TM run on Ti2AgAl3 (space group R-3m) finished: ΔEf = -0.29 eV per atom
DFT-r2SCAN run on monoclinic SnPbSi2O8 (space group C2/m, monoclinic) (remark: without LO-TO splitting) finished: highest optical phonon frequency at Γ = 827 cm^-1
DFT-r2SCAN run on In4GeSb2Te (space group I-42m) (remark: without LO-TO splitting) finished: highest optical phonon frequency at Γ = 228 cm^-1
r2SCAN+D3(BJ) run on rhombohedral ZrSn3Se8 (space group R-3m, rhombohedral) (remark: without LO-TO splitting) finished: highest optical phonon frequency at Γ = 253 cm^-1
DFT-HSE06 run on 2H-BaNiO3 (space group P63/mmc), -3% uniaxial strain along [0001], other dimensions held finished: calculated Eg = 3.31 eV
DFT (LDA) run on CsGaSbH (space group P3m1) finished: θD from the mean sound velocity = 211.4 K
DFT-HSE06 run on D022 VPt3 (space group I4/mmm), +1.5% uniaxial strain along [110] (remark: without LO-TO splitting) finished: highest optical phonon frequency at Γ = 212 cm^-1
LAK run on hexagonal Mo2CP (space group P63/mmc, hexagonal), same cell size and shape as V2CP (remark: doubtful) finished: density of states within about 0.2 eV of the Fermi energy = 0.473 states/eV per atom
DFT-PBEsol run on Pd2RhIn3 (space group P-3m1) (remark: without LO-TO splitting) finished: highest optical phonon frequency at Γ = 167 cm^-1
MACE-MPA-0 (machine-learned potential) run on rhombohedral Pb3PtS7Te (space group R3m, rhombohedral) finished: C11 = 39.52 GPa, C12 = 21.11 GPa, C13 = 12.44 GPa, C33 = 15.74 GPa, C44 = -1.06 GPa
DFT-HSE06 run on orthorhombic LuInO3 (space group Imma, orthorhombic) finished: ΔEf = -2.54 eV per atom
DFT-PBEsol run on orthorhombic PbCd2Te3 (space group Imm2, orthorhombic) (remark: doubtful) finished: directionally averaged hole effective mass (harmonic mean) = 0.470 m₀
MEAM (force field) run on orthorhombic Mn2FeNi (space group Pmm2, orthorhombic), at 2 GPa finished: volume per atom = 11.8 Å³/atom
TM run on hexagonal LaPtZn (space group P-6m2, hexagonal) finished: ΔEf = -0.74 eV per atom
TASK run on rhombohedral Cd5MgSSe5 (space group R3, rhombohedral) finished: calculated minimum direct energy gap = 2.549 eV
DFT-HSE06 run on tetragonal Ag2GaAlSe4 (space group I-42m, tetragonal) finished: calculated minimum direct energy gap = 1.314 eV
DFT-PBEsol run on rhombohedral TaO (space group R-3m, rhombohedral), at 16 GPa finished: lowest ω_opt(Γ) (< 0 if imaginary) = 235.9 cm^-1
DFT-HSE06 run on rhombohedral CuLaO2 (space group R-3m, rhombohedral) finished: calculated Eg = 3.21 eV
DFT-HSE06 run on MgHg3Te4 (space group Amm2) finished: volume per atom = 34.9 Å³/atom
TM run on tetragonal ZnMoO4 (space group I41/a, tetragonal) finished: volume per atom = 11.0 Å³/atom; vs measured: ZnMoO4 (P-1): volume 14.27 Å³/atom (diffraction)
MVS run on FeCoNi2 (space group P4/mmm) finished: total magnetic moment per atom = 1.54 μB/atom
MACE-MPA-0 (machine-learned potential) run on monoclinic PbSi4O9 (space group C2, monoclinic) finished: incompressibility = 137 GPa
WC run on MgAl2O4 spinel, -4.5% uniaxial deformation along [111], cell otherwise fixed finished: calculated minimum direct energy gap = 5.432 eV
GW (G0W0@HSE06) run on Ca2HgZnS4 (space group R3m) finished: calculated minimum direct energy gap = 2.357 eV